First-principles data

At the GFN1-xTB (tight binding) level, GeBi$_2$Te$_4$ in R$\bar{3}$m, #166 shows a mean atomic volume of 28 A^3/atom. As measured, GeBi2Te4 (R-3m) has a volume of 29.61 Å³/atom (diffraction).

At the r2SCAN level, antiperovskite Lu3InN in Pm-3m shows a mean atomic volume of 20 A^3/atom. Experimentally, it has a volume of 20.39 Å³/atom (diffraction).

According to LDA, TiNiAl2 in P4/mmm has a mean atomic volume of 13 A^3/atom.

At the HSE03 level, Cu2SnS3 in Imm2 (at 12 GPa) shows a mean atomic volume of 18 A^3/atom. In the lab, Cu2SnS3 (Cc) at ambient pressure shows a volume of 20.11 Å³/atom (diffraction).

At the PET-OMat-S (machine-learned potential) level, Ag$_2$SiSe$_3$ in P2$_1$/c, #14 (-2.4% uniaxial strain along [010]) shows a mean atomic volume of 25 A^3/atom.

According to HSE06, InGaNAs in R3m (-3% biaxial strain in the (0001) plane) has a mean atomic volume of 18 A^3/atom.

At the PBEsol level, PdLaAs in P6$_3$/mmc, #194 shows a mean atomic volume of 22 A^3/atom.

According to r²SCAN-L, BaSrN2Cl in P-1 has a mean atomic volume of 22 A^3/atom.

At the EAM (force field) level, AuTa in P4/nmm, #129 (-2.4% uniaxial strain along [100]) shows a mean atomic volume of 17 A^3/atom.

At the HSE06 level, Mg2Sc2MoWO8 in C2/m (at 10 GPa) (remark: not the ground state) shows a mean atomic volume of 11 A^3/atom.

According to PBEsol, BaMgAu2Ga in I-4m2 has a mean atomic volume of 23 A^3/atom.

At the rVV10 level, GeAsSe in Pnna, #52 (+1.5% uniaxial strain along [010]) shows a mean atomic volume of 27 A^3/atom. As measured, unstrained GeAsSe (Pnna) has a volume of 24.94 Å³/atom (diffraction).

According to MACE-MPA-0 (machine-learned potential), MgAl2O4 in Cmcm (+0.5% uniaxial strain along [001]) has a mean atomic volume of 9 A^3/atom. Experimentally, unstrained MgAl2O4 (Fd-3m) has a volume of 9.42 Å³/atom (diffraction).

At the PET-OMat-S (machine-learned potential) level, TiNbRu3Ga in Amm2 shows a mean atomic volume of 15 A^3/atom.

According to CHGNet 0.3.0 (machine-learned potential), Ni4Au in R-3m has a mean atomic volume of 13 A^3/atom.

According to PBEsol, HfCoCu$_2$Se$_4$ in I$\bar{4}$2m, #121 has a mean atomic volume of 22 A^3/atom.

At the PBEsol level, In$_2$LaBa in P4/mmm, #123 shows a mean atomic volume of 33 A^3/atom.

At the vdW-DF3-opt2 level, Zr3Ti3Ge2As in P-62m shows a mean atomic volume of 18 A^3/atom.

According to PBEsol, ordered Zn$_{0.5}$Cd$_{0.5}$SnP$_{1.5}$As$_{0.5}$ in P1, #1 has a mean atomic volume of 24 A^3/atom.

At the PBEsol level, LaAg2Al2 in I4/mmm (-0.75% biaxial strain in the (110) plane) shows a mean atomic volume of 21 A^3/atom.

At the r2SCAN level, Sc$_2$AsTe in R$\bar{3}$m, #166 shows a mean atomic volume of 23 A^3/atom.

According to r2SCAN, WKCsO$_2$F$_4$ in Cm, #8 has a mean atomic volume of 18 A^3/atom.

At the LDA level, MgZrPtAg in F-43m shows a mean atomic volume of 17 A^3/atom.

According to MACE-MPA-0 (machine-learned potential), ordered HgSe$_{0.6}$Te$_{0.4}$ in R3m, #160 has a mean atomic volume of 34 A^3/atom.

According to N12, ordered In$_{0.5}$Al$_{0.5}$P$_{0.5}$As$_{0.5}$ in R3m, #160 (+0.5% biaxial strain in the (0001) plane) has a mean atomic volume of 24 A^3/atom.

At the PET-OMAD-S (machine-learned potential) level, HgAuCsTe$_2$ in Cmme, #67 shows a mean atomic volume of 36 A^3/atom.

According to r²SCAN+SOC, SrMgNiGa in R3m has a mean atomic volume of 23 A^3/atom.

At the optB88-vdW level, L12 NbRu3 in Pm-3m shows a mean atomic volume of 15 A^3/atom.

According to r2SCAN, CdSn4S2Se3 in R3m has a mean atomic volume of 35 A^3/atom.

At the r2SCAN level, lonsdaleite-type Sn shows a mean atomic volume of 35 A^3/atom. Experimentally, Sn (I41/amd) has a volume of 27.06 Å³/atom (298 K, diffraction).

According to PET-OMAD-S (machine-learned potential), Ca2Au3Si in Pmm2 has a mean atomic volume of 21 A^3/atom.

According to PBEsol, Pb5S2SeTe2 in C2/m has a mean atomic volume of 29 A^3/atom.